| compound | symmetry | case | experimental value | method | volume [Å³/atom] |
|---|---|---|---|---|---|
| Ni3In | Pm-3m | -1% uniaxial strain along [110] | - | r²SCAN+rVV10 | 12 |
| LiO (lithium peroxide) | No. 136 | - | LiO (P63/mmc): volume 8.47 Å³/atom (diffraction) | MS2 | 10 |
| ordered HgS$_{0.6}$Se$_{0.2}$Te$_{0.2}$ | No. 160 | - | - | MACE-MPA-0 (machine-learned potential) | 30 |
| Cs$_2$LiAlCl$_6$ | No. 225 | +2.25% (111) biaxial strain | - | r²SCAN | 27 |
| BiSbS2Te | P2/m | - | - | HSE06+D3(BJ) | 26 |
| KTlPb$_2$Cl$_6$ | No. 146 | +1% (10$\bar{1}$0) biaxial strain | - | PET-MAD-S 1.6 (machine-learned potential) | 34 |
| CrIrAu$_2$ | No. 123 | - | - | GGA-PBEsol | 15 |
| SnHgS$_2$ | No. 164 | - | - | TM | 25 |